First-principles data

monoclinic YLaRbKTe4 [P2/m] by r2SCAN meta-GGA => a 8.009 Å, cell length b 4.623 Å, length of lattice vector c 8.781 Å, density ρ 4.626 g/cm³, average nearest-neighbor distance 3.269 Å, angle β between the conventional lattice vectors a and c 107.7 degrees
orthorhombic GeClI [Pnma] by r2SCAN+rVV10 => a 8.574 Å, cell length b 4.091 Å, length of lattice vector c 10.34 Å, density ρ 4.302 g/cm³, average nearest-neighbor distance 2.502 Å
monoclinic potassium cyanide (KCN) [Cc] by GGA-PBEsol (remark: doubtful) => a 7.352 Å, cell length b 4.303 Å, length of lattice vector c 8.967 Å
MgIn2HfO6 [R3], -4.5% uniaxial strain along [11-20] by HSE06 hybrid DFT => a 5.409 Å, length of lattice vector c 14.60 Å, density ρ 7.369 g/cm³, average nearest-neighbor distance 2.045 Å, smallest first-neighbour distance of magnesium 2.016 Å, longest Mg bond length in the first coordination shell 2.288 Å
tetragonal SbSO [I4/mmm] by r2SCAN meta-GGA => a 3.824 Å, length of lattice vector c 14.34 Å, density ρ 5.380 g/cm³, average nearest-neighbor distance 2.201 Å
cubic cuprous oxide (Cu2O) [Pn-3m] by HSE06 hybrid DFT => a 4.281 Å, density ρ 6.055 g/cm³, average nearest-neighbor distance 1.854 Å; vs lab value: a = 4.27 Å, density 6.14 g/cm³ (298 K)
trigonal KGeO6I [P312] by r2SCAN meta-GGA => a 5.028 Å, length of lattice vector c 6.048 Å, density ρ 4.197 g/cm³, average nearest-neighbor distance 1.987 Å, smallest first-neighbour distance of germanium 1.905 Å, longest Ge bond length in the first coordination shell 1.905 Å
MgYIr2Ga2 [P-3m1], +1% biaxial strain in the (0001) plane by r2SCAN meta-GGA => a 4.359 Å, length of lattice vector c 6.485 Å, density ρ 9.913 g/cm³, average nearest-neighbor distance 2.667 Å, smallest first-neighbour distance of iridium 2.528 Å, longest Ir bond length in the first coordination shell 2.777 Å
orthorhombic VMg2O3 [Immm] by r2SCAN meta-GGA => a 2.959 Å, cell length b 4.251 Å, length of lattice vector c 9.061 Å, density ρ 4.299 g/cm³, average nearest-neighbor distance 2.089 Å
trigonal Al2GaN3 [P3m1], pressurized to 4.5 GPa by r2SCAN meta-GGA => a 3.099 Å, length of lattice vector c 7.594 Å, density ρ 4.356 g/cm³, average nearest-neighbor distance 1.884 Å, smallest first-neighbour distance of gallium 1.917 Å, longest Ga bond length in the first coordination shell 1.946 Å
hcp ruthenium, -3% uniaxial strain parallel to [11-20] by r2SCAN meta-GGA => a 2.697 Å, length of lattice vector c 4.295 Å, density ρ 12.65 g/cm³, average nearest-neighbor distance 2.620 Å, smallest first-neighbour distance of ruthenium 2.620 Å, longest Ru bond length in the first coordination shell 2.697 Å; vs lab value: unstrained Ru (close-packed hexagonal, P63/mmc): a = 2.706 Å (298 K); unstrained Ru (cph, P63/mmc): density 12.45 g/cm³ (293 K)
RbKMgH4 [I4mm] by r2SCAN meta-GGA => a 4.080 Å, length of lattice vector c 13.91 Å, density ρ 2.193 g/cm³, average nearest-neighbor distance 2.247 Å, smallest first-neighbour distance of rubidium 2.885 Å, longest Rb bond length in the first coordination shell 2.915 Å
monoclinic SnSi6C [Pm], (100) plane strained biaxially by -0.75% by r2SCAN meta-GGA => a 6.140 Å, cell length b 3.649 Å, length of lattice vector c 6.551 Å, density ρ 3.386 g/cm³, average nearest-neighbor distance 2.157 Å, smallest first-neighbour distance of tin 2.538 Å
tetragonal mercury telluride (HgTe) [P4_2/mnm] by r2SCAN meta-GGA => a 8.039 Å, length of lattice vector c 4.648 Å, density ρ 7.256 g/cm³, average nearest-neighbor distance 2.812 Å, smallest first-neighbour distance of tellurium 2.812 Å, longest Te bond length in the first coordination shell 2.901 Å; vs lab value: HgTe (coloradoite, F-43m): density 8.0855 g/cm³ (X-ray)
orthorhombic Fe2Sr3O5 [Immm], pressurized to 2 GPa by r2SCAN meta-GGA => a 3.512 Å, cell length b 3.899 Å, length of lattice vector c 20.49 Å, density ρ 5.379 g/cm³, average nearest-neighbor distance 2.131 Å, smallest first-neighbour distance of iron 1.950 Å; vs lab value: Fe2Sr3O5 (Immm): a = 3.517, b = 3.954, c = 20.917 Å (synchrotron powder X-ray diffraction, on the paper's own axes)
orthorhombic ScLa2Ge2 [Immm] by r2SCAN meta-GGA => a 4.364 Å, cell length b 6.180 Å, length of lattice vector c 9.814 Å, density ρ 5.872 g/cm³, average nearest-neighbor distance 2.930 Å